Calculated properties

Formula	Symmetry	Case	experiment	Theory	Result
Rb2HfO2F2	I4/mmm	(001) surface	-	r2SCAN	E$_{vac}$ − E$_{VBM}$ 3.09 eV
Ag1 Cu2 S2 Ta1 Te2	P2, #3	-	-	r2SCAN	V/N 25.6 Å3/atom
Be4 Ga2 Si5 Th5	P3m1, #156	-	-	r2SCAN	density 7.69 g/cm3; cohesive energy 5.23 eV/atom; N(E$_{F}$) 0.22 per eV per atom
Al2 Se5 Zn2	P2$_{1}$, #4	As dopant on a Se site (As$_{Se}$)	-	the study of a defect (r2SCAN, against HSE06's band edges, with one trapped carrier's self-interaction removed)	defect formation energy at mid-gap under the most favorable growth conditions -0.08 eV
Be3 Cd2 S1 Se4	Cmc2$_{1}$, #36	neutral Cd vacancy (V$_{Cd}$), Cd-rich limit	-	r2SCAN+rVV10	defect formation energy 3.94 eV
Ag2Pt3HfSe6	Cm	neutral Ag vacancy, Ag-rich	-	r2SCAN	defect formation energy 0.87 eV
Co1 O3 V1	P$\bar{1}$, #2	u: Co 0 V 0	-	r2SCAN+U with 0 eV on Co and 0 eV on V	overpotential for water oxidation to O₂ 0.60 V; ΔG_O* − ΔG_OH* 1.48 eV; OH adsorption free energy 0.15 eV
Ge2 Te5	R$\bar{3}$m, #166	-	-	r2SCAN+rVV10	compression modulus 55 GPa
CuHgBeGaTe4	I-4	-	-	HSE06 with spin-orbit coupling	calculated band-gap energy 0.89 eV
M'-YTaO$_{4}$	-	-	volume = 12.21 Å³/atom (diffraction)	r2SCAN	V/N 12.3 Å3/atom
Ge1 La2 Pt1	P2$_{1}$/m, #11	-	-	r2SCAN	density 8.44 g/cm3; energy relative to competing phases 35 meV per atom; N(E$_{F}$) 0.31 per eV per atom
tetragonal BaCN$_{2}$	-	-	BaCN2 (phase not stated): formation enthalpy = -63.6 kcal/mol (298 K)	r2SCAN	formation enthalpy -0.94 eV/atom
B5 Bi1 Sc3	P$\bar{3}$m1, #164	-	-	r2SCAN	V/N 13.1 Å3/atom
Ca2 Ni1 Si3	Fddd, #70	(112) surface, spin-unpolarized	-	PBEsol	E$_{surf}$ 1.13 J m-2
Ag5 Cs10 Mn1 Ta4 Te20	Fddd, #70	-	-	r2SCAN+rVV10	compression modulus 16 GPa
O8 P2 V3	R$\bar{3}$m, #166	-	-	r2SCAN+U	site magnetic moment (max.) 2.20 Bohr magnetons; μ$_{0M}$ 0.00 T; energy gain of the FM state over the most stable alternative spin configuration -213 meV per magnetic atom